Calculated properties

At the SOGGA11 level, the Ce-Rh-In compound CeRhIn (#189) shows a calculated band gap of 0.00 eV. According to PBEsol, Cs3RbPd2H4 (Amm2) has a lattice constant a of 6.181 Å, a lattice constant b of 6.185 Å, a lattice constant c of 13.05 Å, a density of 4.665 g/cm³ and a mean distance to the nearest neighbour of 2.229 Å. At the r2SCAN+rVV10 level, tetragonal triuranium silicide (biaxially strained by +2.4% in the (100) plane) shows a volume of 19.3 Å³ per atom. In the lab, unstrained U3Si (I4/mcm) shows a volume of 19.77 Å³/atom (diffraction). According to PBEsol, Mg2 Pb5 S5 Se2 (#8) (-2% uniaxial deformation along [010]) (remark: doubtful: the gap is so narrow that the bands may be inverted) has an electron effective mass of 0.23 electron masses. At the PBEsol level, the Fe-Co-Cu compound Fe$_3$Co$_3$Cu$_4$ (#156) (in the Fe$_3$Co$_3$Pd$_4$ lattice) shows a density of states within about 0.2 eV of the Fermi level of 0.927 states/eV per atom, a spin polarisation near the Fermi level of -60.70 % and a largest spin moment on one atom of 2.704 μB. At the PBEsol level, PtAgCu2Al6 (P3m1) (remark: without LO-TO splitting) shows a highest zone-center phonon of 363 cm⁻¹. According to evGW0@r2SCAN, H8 Si1 Sr2 (#12) has a calculated smallest direct gap of 5.412 eV. According to r2SCAN, the Mn-Co-Zn-In compound Mn$_4$Co$_8$ZnIn$_3$ (#221) (biaxially strained by +0.5% in the (110) plane) has a magnetic moment of 1.46 μB per atom. According to r2SCAN, Sc2Al3P3S3 (Pmm2) has an electron effective mass of 1.39 electron masses. According to HSE06, SnCd2HgS4 (I-42m) has an onset of strong absorption (10 per μm) of 2.187 eV, a reflectance at 589 nm of 28.59 %, a refractive index at 589 nm of 3.292, an extinction coefficient at 589 nm of 0.142, a refractive index at 193 nm of 2.099 and an extinction coefficient at 193 nm of 1.697. According to BEEF-vdW, the calcium iron silicide CaFeSi$_2$ (#63) (at p = 10 GPa) has a density of states within about 0.2 eV of the Fermi level of 0.718 states/eV per atom and a largest spin moment on one atom of 0.121 μB. According to HSE06, MoRu6Co3 (P3m1) has a magnetic moment of 0.67 μB per atom.